With MACE-MPA-0 (machine-learned potential), we obtain for PtAu2Al [I4/mcm] a V/N of 16.4 Å3/atom.

With AM05, we obtain for Zr3Ta3SiAs2 [P-62m] a computed energy gap of 0.00 eV.

Calculations on PtLaAs [I4_1md] (+1.5% biaxial strain in the (110) plane) with GGA-PBEsol yield a density of electronic states g(E) within roughly 0.2 eV on either side of the Fermi level of 0.494 states/eV per atom, a strain energy per atom of 5.838 meV/atom and a mean in-plane stress (negative in compression) of 2.722 GPa.

Calculations on CrCu3Te4 [P-43m] with HISS yield a V/N of 26.6 Å3/atom.

With SevenNet-0 (machine-learned potential), we obtain for CuMoTi2 [P4/mmm] a V/N of 15.2 Å3/atom.

With SevenNet-l3i5 (machine-learned potential), we obtain for TiBa2S2Te2 [I4/mmm] (remark: without LO-TO splitting) an ω_max(Γ) of 221 1/cm.

Calculations on Al2Ga2As3Sb [Amm2] with r²SCAN yield a calculated density of 4.600 g/cm^3, a mean nearest-neighbor separation of 2.482 angstrom, an a-axis length of 4.099 angstrom, a b of 8.204 angstrom, a unit-cell edge length c of 11.59 angstrom and a mean bond length at the Al site for 4-fold coordination of 2.512 angstrom.

In the lab, unstrained VPt3 (Pm-3m) shows a saturation moment per atom of 0.025 μB (4.2 K, high-field magnetization to 150 kOe). Calculations on VPt3 [Pm-3m] (-1.5% uniaxial strain along [001]) with r²SCAN yield a magnetic moment of 0.34 μB/atom.